First-principles data

At the PBEsol level, CoNi2CuAl4 (space group Pmmm) (uniaxial strain ε = +0.75% along [001]) shows an average volume per atom of 11.9 Å^3/atom.
At the PBEsol+D3 level, orthorhombic tridymite (silicon(IV) oxide) (space group C222_1) (uniaxial strain ε = +0.75% along [100]) shows an average volume per atom of 13.4 Å^3/atom. In experiments on unstrained SiO2 (C2221), the volume is 15.08 Å³/atom (diffraction).
At the PBE level, Tb5Co2C6 (space group R-3m) shows an average volume per atom of 16.1 Å^3/atom.
According to PET-OMat-S (machine-learned potential), Zn3P2 (trizinc diphosphide) (space group Pn-3m) has an average volume per atom of 18.7 Å^3/atom. As measured, Zn3P2 (P42/nmc) has a volume of 18.59 Å³/atom (diffraction).
At the PBEsol level, Mg2Cd4Se3Te3 (space group P3m1) (under 6 GPa pressure) shows an average volume per atom of 27.6 Å^3/atom.
At the PBE+D3(BJ) level, HfPtTe4 (space group P2/m) shows an average volume per atom of 26.8 Å^3/atom.
At the PET-OMAD-S (machine-learned potential) level, La3Ag3Si2Ge (space group P-6) ((0001)-plane biaxial strain: -1%) shows an average volume per atom of 21.6 Å^3/atom.
According to PBE, TlIn2 (space group P6/mmm) has an average volume per atom of 29.1 Å^3/atom.
At the PBE level, Hf2S (dihafnium sulfide) (space group P6_3/mmc) ((11-20)-plane biaxial strain: +1%) shows an average volume per atom of 19.8 Å^3/atom.
At the PBE+U level, K2Mn6O7 (space group P4_2/mnm) shows an average volume per atom of 14.8 Å^3/atom.
According to PET-OMat-S (machine-learned potential), monoclinic ZrO2 (space group P21/c) has an average volume per atom of 12.0 Å^3/atom. When it is measured, the volume is 11.70 Å³/atom (diffraction).
At the LDA level, CuSnSb2 (space group R3m) shows an average volume per atom of 28.1 Å^3/atom.
According to PET-OMat-S (machine-learned potential), TaNb3As2Sb2 (space group Pmm2) has an average volume per atom of 19.7 Å^3/atom.
According to PBE, Tb4Ni3Bi8 (space group P-4m2) has an average volume per atom of 25.9 Å^3/atom.
At the PBEsol level, NaLiCu2O2 (space group Immm) shows an average volume per atom of 13.3 Å^3/atom.
According to PBE+D3(BJ), Janus SnSSe (space group P3m1) (remark: doubtful) has an average volume per atom of 24.0 Å^3/atom.
At the PBE level, Sr2Ni2In (space group C2/c) shows an average volume per atom of 24.0 Å^3/atom.
According to SevenNet-0 (machine-learned potential), CoNiAl2 (space group P4/mmm) has an average volume per atom of 11.9 Å^3/atom.
According to PBEsol, Ba2Ag2CS (space group P-6m2) has an average volume per atom of 23.0 Å^3/atom.
According to MACE-MPA-0 (machine-learned potential), HfZrTi2O8 (space group I-4) has an average volume per atom of 11.0 Å^3/atom.
At the PET-MAD-S 1.6 (machine-learned potential) level, Al2PAs (space group R3m) shows an average volume per atom of 21.7 Å^3/atom.
At the SevenNet-0 (machine-learned potential) level, RbBa4Sb3O (space group I4/mcm) ((001)-plane biaxial strain: +2%) shows an average volume per atom of 39.3 Å^3/atom.
At the PET-OMAD-S+D3(BJ) (machine-learned potential) level, CuAlSi2N4 (space group I-4) shows an average volume per atom of 9.6 Å^3/atom.
At the PBEsol level, MgZnO2 (space group R3m) shows an average volume per atom of 11.9 Å^3/atom.
According to PBE, Au2S (digold sulfide) (space group Pn-3m) (remark: doubtful) has an average volume per atom of 25.1 Å^3/atom. Experiment gives it a volume of 21.09 Å³/atom (diffraction).
According to PBEsol, AgIn2Sn2 (space group Fmm2) (under 1 GPa pressure) has an average volume per atom of 23.6 Å^3/atom.
According to LDA, rutile germanium(IV) oxide (space group P4_2/mnm) has an average volume per atom of 9.2 Å^3/atom. As measured, it has a volume of 9.21 Å³/atom (diffraction).
According to PET-OMAD-S (machine-learned potential), ZrTiO4 (zirconium titanate) (space group Cmmm) (uniaxial strain ε = +1.5% along [010]) has an average volume per atom of 11.6 Å^3/atom.
At the PET-OMat-S (machine-learned potential) level, ZnTe (space group F-43m) shows an average volume per atom of 29.5 Å^3/atom. Experiment gives ZnTe (F-43m) a volume of 28.22 Å³/atom (diffraction).
According to MACE-MPA-0 (machine-learned potential), FeSn2 (iron distannide) (space group Fmmm) has an average volume per atom of 19.0 Å^3/atom. When FeSn2 (I4/mcm) is measured, the volume is 18.92 Å³/atom (295 K, diffraction).
At the MACE-MPA-0 (machine-learned potential) level, MnFeNi6 (space group P4/mmm) shows an average volume per atom of 11.3 Å^3/atom.
At the PBE level, CoNi2Si6 (space group P-3m1) shows an average volume per atom of 13.2 Å^3/atom.